Calculations on In3Al2N2P3 (space group R3m) (-2% biaxial strain in the (0001) plane) with r²SCAN yield an a-axis length of 3.714 Å, a unit-cell edge length c of 46.98 Å, a ρ of 4.609 g cm⁻³, an average nearest-neighbor distance ⟨dNN⟩ of 2.202 Å, a shortest In nearest-neighbour distance of 2.157 Å and a d_max from In to its first coordination shell of 2.552 Å.
Calculations on TiPt8 (space group I4/mmm) (uniaxial strain ∥ [001]: -0.5%) with r²SCAN yield an a-axis length of 8.376 Å, a unit-cell edge length c of 3.896 Å, a ρ of 19.54 g cm⁻³, an average nearest-neighbor distance ⟨dNN⟩ of 2.733 Å, a shortest Ti nearest-neighbour distance of 2.733 Å and a d_max from Ti to its first coordination shell of 2.758 Å. In experiments on unstrained TiPt8 (I4/mmm), a = 8.312, c = 3.897 Å (diffraction).